First-principles data

| Formula | Space group | System | Method | Volume V calculated within the local density approximation (LDA) [Å^3/atom] | LDA formation energy [eV/atom] | lab value |
|---|---|---|---|---|---|---|
| Sr₂Mg₁₂Pt₇ intermetallic | P-6, #174 | compare: mixture | DFT-LDA | 19.08 | -0.710 | - |
| yttrium tantalum nitride (YTa₂N₄) | Cmcm, #63 | compare: mixture | DFT-LDA | 11.26 | -1.705 | - |
| V3CAs | Cmcm | compare: mixture | DFT-LDA | 11.44 | -0.608 | volume 12.21 Å³/atom (diffraction) |
| Y₂NiGa intermetallic | P2₁/m, #11 | compare: elements | DFT-LDA | 20.29 | -0.542 | - |